Task: estimate the r2SCAN result for ordered HgSe₀.₇₅Te₀.₂₅ (space group P3m1) (in the unit cell of Cd₄Se₃Te).
Answer: avg. NN distance r_NN 2.680 angstrom and average nearest-neighbor distance at the 4-coordinate Hg site 2.704 angstrom

Task: estimate the rSCAN result for L21 TiFe₂Sn (-0.8% isotropic strain within the (001) plane).
Answer: calculated energy band gap 0.3 eV

Q: What does rev-vdW-DF2 give for beta-tetraphosphorus pentasulfide (applied [100]–[010] shear of +3.6%) (remark: doubtful)?
A: The electron effective mass m* is 0.82 m0.

Task: estimate the PBE result for PrNi₆Sn₄Si₂ (praseodymium nickel tin silicide) (space group P6/mmm).
Answer: enthalpy of formation -0.4 eV/atom

Task: estimate the PET-OMat-S (machine-learned potential) result for digallium tetrachloride (GaCl₂) (space group Pnna) (+3% isotropic strain within the (001) plane).
Answer: E(ε) − E(0) 1.073 meV atom⁻¹ and average of the two in-plane principal stresses (tension taken as positive) 0.146 GPa

Q: What does PBE give for aluminum monophosphide (AlP) (space group P6₃/mmc)?
A: The density is 2.421 g/cc, the avg. NN distance r_NN is 2.356 angstrom, the a-axis lattice constant is 4.081 angstrom, the lattice constant c is 5.510 angstrom and the shortest Al nearest-neighbor distance is 2.356 angstrom.
In the lab, AlP (cubic, F-43m) shows a density of 2.4 g/cm³ (300 K).

Task: estimate the PBEsol result for Au₄N₃Cl₃ (space group C2) (+2% uniaxial deformation along [010]).
Answer: mean atomic volume 19 Å³/atom

Task: estimate the MACE-MPA-0 (machine-learned potential) result for octalithium plumbate (Li₈PbO₆) (space group R-3).
Answer: mean atomic volume 10 Å³/atom
When it is measured, the volume is 9.24 Å³/atom (diffraction).

Task: estimate the PBE result for β-Si3N4 (space group P63/m).
Answer: calculated energy band gap 4.2 eV
Experimentally, Si3N4 (cubic spinel, Fd-3m) has a band gap of 4.8 eV (powder, soft X-ray absorption and emission spectroscopy).

Task: estimate the PBEsol result for the Pt-Cu compound PtCu₃ (space group Pm-3m) (remark: doubtful).
Answer: average band velocity magnitude at E_F 5.143 10⁵ m/s

Task: estimate the PBEsol result for GaY₂N₃ (gallium yttrium nitride) (space group P3m1).
Answer: electron effective mass m* 0.20 m0

Task: estimate the PBEsol result for HfZr3O8 (space group Immm).
Answer: harmonic mean of the directional hole effective masses 1.918 m0

Q: What does PBEsol give for fergusonite yttrium orthoniobate (space group C2/c) (+0.75% uniaxial deformation along [001])?
A: The frequency of the lowest Γ-point optical mode (negative values denote imaginary frequencies) is 131.8 cm⁻¹, the average high-frequency dielectric constant is 4.917 and the zero-frequency electronic refractive index (directional average) is 2.217.

Task: estimate the PET-MAD-S 1.6 (machine-learned potential) result for Al₂NP (space group R3m).
Answer: enthalpy of formation -0.8 eV/atom

Q: What does r2SCAN give for defect chalcopyrite ZnGa2S4 (space group I-4) (+1% uniaxial strain along [100])?
A: The mean atomic volume is 21 Å³/atom.

Task: estimate the rev-vdW-DF2 result for B₂NP (space group P-6m2).
Answer: frequency of the lowest Γ-point optical mode (negative values denote imaginary frequencies) -207.5 cm⁻¹

Q: What does PET-OMat-S+D3(BJ) (machine-learned potential) give for ZrSiC₂ (space group P6₃mc)?
A: The VRH shear modulus G is 47.85 GPa, the Hill-averaged Young's modulus is 130.5 GPa, the elastic stiffness c11 is 255.1 GPa, the elastic stiffness c12 is 105.0 GPa, the elastic stiffness c13 is 95.88 GPa and the elastic stiffness c33 is 339.9 GPa.

Task: estimate the PBE result for a sheet of ZrTiP2Cl2 (+2% biaxial strain in its plane) (remark: doubtful).
Answer: EA 5.6 eV

Task: estimate the PBE result for an ultrathin sheet of Hf₂TiS₃Se₃ (remark: without LO-TO splitting).
Answer: highest phonon wavenumber at q = 0 (without LO–TO splitting) 317 cm⁻¹

Task: estimate the HSEsol result for 2H-molybdenum(IV) telluride (pressure: 1 GPa).
Answer: calculated energy band gap 1.0 eV
Measurements on MoTe2 (2H hexagonal, P63/mmc) at ambient pressure find a band gap of 0.83 eV.

Task: estimate the PET-OMat-S (machine-learned potential) result for w-boron nitride (space group P6₃mc) (+2% isotropic strain within the (11-20) plane).
Answer: mean atomic volume 6 Å³/atom
When unstrained BN (F-43m) is measured, the volume is 5.91 Å³/atom (diffraction).

Q: What does PBE+D3(BJ) give for SnCdO₂ (tin cadmium oxide) (space group P4mm)?
A: The harmonic mean of the directional hole effective masses is 0.734 m0.

Q: What does PBEsol give for Zn3HgSe4 (space group Pm) (-1.5% biaxial strain in the (010) plane)?
A: The longest Se bond length in the first coordination shell is 2.614 angstrom and the out-of-plane strain normal to (010) is 1.493 %.

Q: What does r2SCAN give for an ultrathin sheet of carbon (C) (uniaxial strain of -2% in the sheet plane, transverse to the shortest primitive vector) (remark: doubtful: the k-mesh, or the interpolation on it, may be too coarse)?
A: The E(ε) − E(0) is 12.10 meV atom⁻¹ and the uniaxial membrane stress (negative in compression) is -7.267 N/m.

Q: What does r2SCAN give for ordered GeSe₀.₈₇₅Te₀.₁₂₅ (space group C2/m)?
A: The mean atomic volume is 23 Å³/atom.

Q: What does SevenNet-l3i5 (machine-learned potential) give for MoMnB₈ (molybdenum manganese boride) (space group P2/m)?
A: The bulk elastic modulus is 230 GPa.

Task: estimate the WC result for Sr₂NbTiO₆ (strontium niobium titanium oxide) (space group P4/mmm) (remark: doubtful: it includes the strain energy of another functional's geometry).
Answer: enthalpy of formation -3.3 eV/atom

Task: estimate the rSCAN result for ScSb₃Se₄Te₂ (space group R3m) (remark: doubtful: it includes the strain energy of another functional's geometry).
Answer: enthalpy of formation -0.6 eV/atom

Q: What does PBEsol give for β-MgPd₃?
A: The elastic stiffness c44 is 75.55 GPa, the Poisson's ratio (Voigt–Reuss–Hill average) is 0.357, the isotropic aggregate V_P is 4.750 km s⁻¹, the transverse wave speed c_T in a polycrystalline solid is 2.240 km s⁻¹ and the elastic Debye temperature θ_D is 305.1 K.

Q: What does HSE06@PBE give for a sheet of WMoS4 (-1% biaxial strain in its plane)?
A: The calculated energy band gap is 2.4 eV.

Task: estimate the SevenNet-0 (machine-learned potential) result for CaPbSn2O6 (space group P4/mmm).
Answer: mean atomic volume 14 Å³/atom

Q: What does WC give for half-Heusler ZrCoAs?
A: The elastic stiffness c44 is 82.98 GPa, the Poisson's ratio (Voigt–Reuss–Hill average) is 0.275, the isotropic aggregate V_P is 6.061 km s⁻¹, the transverse wave speed c_T in a polycrystalline solid is 3.379 km s⁻¹ and the elastic Debye temperature θ_D is 443.9 K.